| Compound | Symmetry | System | Theory | Remark | Electron affinity (EA) [eV] | lab value |
|---|---|---|---|---|---|---|
| hexagonal BaO (10-10) surface | P6$_3$/mmc, No. 194 | 15.6 Å thin film | rVV10 | - | 1.61 | BaO (Fm-3m): electron affinity 1 eV |
| tetragonal MgLa$_2$P$_2$ (101) surface | P4/mbm, No. 127 | 10.6 Å thin film | HSE12s | - | 3.02 | - |
| sellaite (MgF$_2$) | - | (110) surface, 16.4 Å thin film | HISS | - | 1.96 | - |
| orthorhombic TeSO$_4$ (010) surface | Ima2, No. 46 | 12.3 Å thin film | r²SCAN | - | 4.28 | - |
| chalcopyrite CuGaTe$_2$ (110) surface | - | 4.2 Å thin film | HSE | - | 3.49 | - |
| cubic LiCaCoH$_6$ (110) surface | F-43m, No. 216 | 4.7 Å thin film | HSEsol | - | 1.79 | - |
| hexagonal YH3O3 | P63/m | (0001) surface, 5.2 Å film | vdW-DF3-opt1 | - | 1.96 | - |
| orthorhombic Cu$_2$SnSSe$_2$ (110) surface | Cmc2$_1$, No. 36 | 5.9 Å thin film | GGA-PBEsol | - | 4.60 | - |
| Cs$_2$NaTiBr$_6$ | - | (110)-cut slab, ~8 Å thick | HSE | doubtful: this k-mesh is coarse for a metal | 3.15 | - |
| InGaSTe | R3m | sheet, 2 layers | TM | doubtful | 4.82 | - |
| Ca3W2N6 | I4/mmm | (101) surface, 11.4 Å film | DFT-LDA | - | 3.48 | - |
| R-Nb$_2$O$_5$ (010) surface | C2/m, No. 12 | 9.6 Å thin film | r2SCAN+D3(BJ) | - | 3.97 | Nb2O5 (phase not stated): electron affinity 4.25 eV (from conduction band minimum versus vacuum) |
| orthorhombic ordered Mg$_{0.5}$Zn$_{0.5}$Se (100) surface | Pmn2$_1$, No. 31 | 8.2 Å thin film | r²SCAN | - | 3.33 | - |
| CdO | - | (10-10)-cut slab, ~13 Å thick | HSEsol | - | 5.27 | - |
| Sr$_2$ZnPAs | - | (100)-cut slab, ≈14-Å-thick layer, indices in the ordered crystal's lattice basis | PBEsol+D3(BJ) | - | 2.64 | - |
| tetragonal K$_4$AgCl$_5$ (100) surface | I4, No. 79 | 14.3 Å thin film | HLE17 | - | 2.26 | - |
| tetragonal In$_4$GaAs$_4$Sb (100) surface | I-4m2, No. 119 | 8.6 Å thin film | HSE | - | 3.83 | - |
| orthorhombic NaLiTe (010) surface | Pnma, No. 62 | 9.1 Å thin film | HSE | - | 2.21 | - |
| orthorhombic K$_2$AgVSe$_4$ (100) surface | Fddd, No. 70 | 7.3 Å thin film | HSE | doubtful | 4.34 | - |
| Pt2Se3Te | Pm | sheet, 1 layer | rVV10 | doubtful | 4.29 | - |
| Zr2TiS6 | C2/m | sheet, 2 layers | r²SCAN | - | 5.62 | - |
| rhombohedral SrIn$_2$P$_2$ (11-20) surface | R-3m, No. 166 | 8.2 Å thin film | GGA-PBEsol | - | 3.11 | - |
| trigonal RhPCl$_2$ | P3m1, No. 156 | 2D sheet, 2-layer stack | r2SCAN+rVV10 | doubtful | 6.00 | - |
| tetragonal AlBN$_2$ (100) surface | P-4m2, No. 115 | 4.2 Å thin film | GGA-PBEsol | - | 4.36 | - |
| CsRbLa2O4 | P-6m2 | (11-20) surface, 9.3 Å film | GGA-PBEsol | - | 0.87 | - |
| rhombohedral Ge$_2$AlTaO$_6$ | R3, No. 146 | 2D sheet, 1 ML | HSE | - | 2.63 | - |
| monoclinic CaThI$_6$ | C2/m, No. 12 | 2D sheet, 2-layer stack | r²SCAN | - | 3.53 | - |
| monoclinic Mg$_2$Nb$_2$O$_7$ (110) surface | C2/m, No. 12 | 10.4 Å thin film | HSE | - | 3.45 | - |
| tetragonal ordered Sr$_{0.8}$Ca$_{0.2}$S (100) surface | I4/mmm, No. 139 | 8.4 Å thin film | BLYP | - | 1.83 | - |
| Lu2Si2O7 | P21/c | (010) surface, 15.9 Å film | r²SCAN | - | 2.33 | - |
| hexagonal Te$_2$Se | P6$_3$mc, No. 186 | 2D sheet, 4-layer stack | DFT-LDA | doubtful | 5.85 | - |
| hexagonal SrTe (10-10) surface | P6$_3$/mmc, No. 194 | 11.9 Å thin film | sX-LDA | - | 3.42 | SrTe (Fm-3m): electron affinity 2.4 eV (temperature dependence of conductivity and thermionic emission) |